DFT results

| compound | symmetry | system | measured | method | calculated band gap [eV] |
|---|---|---|---|---|---|
| Cd2SSe | Pmc2_1 | ordered Pmc21 structure with 25% unlike-atom pairs | - | HSEsol | 1.48 |
| Hg2Pb6S3Se5 | Pm | - | - | PBEsol | 0.72 |
| layered CoLiO2 | R-3m | +4.5% strain along the [0001] axis, no transverse cell relaxation | - | GW (G0W0 from PBEsol) | 1.79 |
| PtSe4Zr | P-3m1 | +1.6% biaxial strain parallel to (0001), zero out-of-plane strain | - | vdW-DF-cx | 0.00 |
| Ag2Au | P-3m1 | - | - | PBEsol | 0.00 |
| CdZnS2 | P3m1 | +1.2% biaxial strain in the (10-10) plane | - | PBE0@PBE | 2.80 |
| spinel In2MgS4 | - | - | - | mBJ | 3.01 |
| NiAs-type MoN | P63/mmc | +3% uniaxial strain along [11-20] | unstrained MoN (phase not stated): band gap 0 eV (a metal, no gap) | vdW-DF-cx | 0.00 |
| GaLiO2 | P4mm | - | GaLiO2 (Pna21): band gap 5.2 eV | HSE06 | 1.47 |
| Al2As2GaP | P3m1 | +2% equibiaxial strain in (0001) | - | GW (G0W0 from PBE) | 1.75 |
| sylvanite AgAuTe4 | - | under uniaxial strain of +0.75% in the [010] direction | unstrained AgAuTe4 (P2/c): band gap 0 eV (metallic, no gap) | rSCAN | 0.00 |
| Al2CNZr4 | P312 | - | - | r2SCAN | 0.00 |